crystal & symmetry & method & remark & result & measured \\
\hline
Cs2K4Fe2O5 & C2/m & r2SCAN & - & maximum on-site magnetic moment 3.08 Bohr magnetons; μ_0M_s 0.00 T; FM stabilisation energy against the most favourable competing order -110 meV per magnetic atom & - \\
Na$_{2}$AgHgF$_{7}$ & Imma & HSE06 & - & maximum on-site magnetic moment 0.98 Bohr magnetons; μ_0M_s 0.00 T & - \\
double perovskite La$_{2}$FeCrO$_{6}$ & R$\bar{3}$ & r2SCAN+rVV10 & - & maximum on-site magnetic moment 3.84 Bohr magnetons; μ_0M_s 0.20 T; FM stabilisation energy against the most favourable competing order -65 meV per magnetic atom & - \\
Lu$_{2}$C & R$\bar{3}$m & r2SCAN & - & maximum on-site magnetic moment 0.01 Bohr magnetons; μ_0M_s 0.03 T; Fermi-level spin polarization magnitude 33 %; FM stabilisation energy against the most favourable competing order 4 meV per magnetic atom & - \\
Cs$_{2}$AuCrCl$_{6}$ & I4/mmm & r2SCAN+U & - & maximum on-site magnetic moment 2.83 Bohr magnetons; μ_0M_s 0.00 T; FM stabilisation energy against the most favourable competing order -16 meV per magnetic atom & - \\
KAgCrF6 & P2/m & r2SCAN+U & - & maximum on-site magnetic moment 2.39 Bohr magnetons; μ_0M_s 0.00 T; FM stabilisation energy against the most favourable competing order -33 meV per magnetic atom & - \\
Tm$_{3}$Pt & Pnma & r2SCAN & 4f moments left out; the magnetic order is undecided & maximum on-site magnetic moment 0.04 Bohr magnetons; μ_0M_s 0.05 T; Fermi-level spin polarization magnitude 17 %; FM stabilisation energy against the most favourable competing order 3.1 meV per magnetic atom & - \\
LMP (LiMnPO$_{4}$) & Cc & r2SCAN+U & - & maximum on-site magnetic moment 4.10 Bohr magnetons; μ_0M_s 0.00 T; FM stabilisation energy against the most favourable competing order -3 meV per magnetic atom & LiMnPO4 (Pnma): ordered moment 4.29 μB (for Mn) \\
CaMnTc2O6 & R3 & HSE06 & - & maximum on-site magnetic moment 4.21 Bohr magnetons; μ_0M_s 0.51 T; FM stabilisation energy against the most favourable competing order -152 meV per magnetic atom & - \\
CuMnS$_{2}$ & Pna2$_{1}$ & PBE & - & maximum on-site magnetic moment 3.58 Bohr magnetons; μ_0M_s 0.62 T; Fermi-level spin polarization magnitude 100 %; FM stabilisation energy against the most favourable competing order 23 meV per magnetic atom & - \\
CeNi$_{9}$Si$_{4}$ & I4/mcm & r2SCAN & - & maximum on-site magnetic moment 0.60 Bohr magnetons; μ_0M_s 0.00 T; Fermi-level spin polarization magnitude 0.0 %; FM stabilisation energy against the most favourable competing order -7 meV per magnetic atom & - \\
RuOCl2F & P42/mnm & r2SCAN+rVV10 & - & maximum on-site magnetic moment 1.11 Bohr magnetons; μ_0M_s 0.00 T; FM stabilisation energy against the most favourable competing order -213.4 meV per magnetic atom & - \\
nickel carbodiimide (NiCN$_{2}$) & P6$_{3}$/mmc & r2SCAN & - & maximum on-site magnetic moment 1.48 Bohr magnetons; μ_0M_s 0.00 T; FM stabilisation energy against the most favourable competing order -154 meV per magnetic atom & - \\
Ti$_{4}$VN$_{5}$ & I4/mmm & r2SCAN & - & maximum on-site magnetic moment 1.44 Bohr magnetons; μ_0M_s 0.00 T; Fermi-level spin polarization magnitude 0.0 %; FM stabilisation energy against the most favourable competing order -117 meV per magnetic atom & - \\
RbScCl$_{3}$ & P6$_{3}$/mmc & r2SCAN+rVV10 & the magnetic order is undecided & maximum on-site magnetic moment 0.12 Bohr magnetons; μ_0M_s 0.02 T; Fermi-level spin polarization magnitude 52 %; FM stabilisation energy against the most favourable competing order -2 meV per magnetic atom & - \\
CuSi$_{2}$O$_{5}$ & Imm2 & r2SCAN+D4 & - & maximum on-site magnetic moment 0.69 Bohr magnetons; μ_0M_s 0.00 T; FM stabilisation energy against the most favourable competing order -3 meV per magnetic atom & - \\
Fe5NiPt2 & P-4m2 & r2SCAN & - & maximum on-site magnetic moment 3.17 Bohr magnetons; μ_0M_s 1.86 T; Fermi-level spin polarization magnitude 51 %; FM stabilisation energy against the most favourable competing order 138 meV per magnetic atom & - \\
NbMo$_{2}$O$_{8}$ & Cm & r2SCAN+U & - & maximum on-site magnetic moment 0.33 Bohr magnetons; μ_0M_s 0.00 T; FM stabilisation energy against the most favourable competing order -108 meV per magnetic atom & - \\
BiFeO3 & Pcca & r2SCAN+U & - & maximum on-site magnetic moment 3.76 Bohr magnetons; μ_0M_s 0.00 T; FM stabilisation energy against the most favourable competing order -172 meV per magnetic atom & BiFeO3 (R3c): saturation magnetisation 0.03213 T (298 K, weak ferromagnetism of thin film, fields up to 10 kOe, VSM); BiFeO3 (R3c): ordered moment 3.9 μB (for Fe, give or take 0.2, including the spin that spreads onto neighbouring oxygen, at 5 K, by inelastic neutron scattering, on a single crystal) \\
Mn6PtGe & I422 & r2SCAN & - & maximum on-site magnetic moment 3.75 Bohr magnetons; μ_0M_s 0.00 T; Fermi-level spin polarization magnitude 0.0 %; FM stabilisation energy against the most favourable competing order -106 meV per magnetic atom & - \\
RuReCl$_{6}$ & P$\bar{3}$1m & r2SCAN+rVV10 & - & maximum on-site magnetic moment 1.58 Bohr magnetons; μ_0M_s 0.00 T; FM stabilisation energy against the most favourable competing order -112 meV per magnetic atom & - \\
CsCrV$_{2}$O$_{7}$ & P2/c & r2SCAN+U & the magnetic order is undecided & maximum on-site magnetic moment 2.38 Bohr magnetons; μ_0M_s 0.24 T; FM stabilisation energy against the most favourable competing order 0.0 meV per magnetic atom & - \\
Co$_{2}$SbO$_{6}$ & P$\bar{3}$1m & r2SCAN+U & - & maximum on-site magnetic moment 0.88 Bohr magnetons; μ_0M_s 0.00 T; FM stabilisation energy against the most favourable competing order -16 meV per magnetic atom & - \\
Cr3F7 & P-1 & r2SCAN+U & - & maximum on-site magnetic moment 2.95 Bohr magnetons; μ_0M_s 0.00 T; FM stabilisation energy against the most favourable competing order -33 meV per magnetic atom & - \\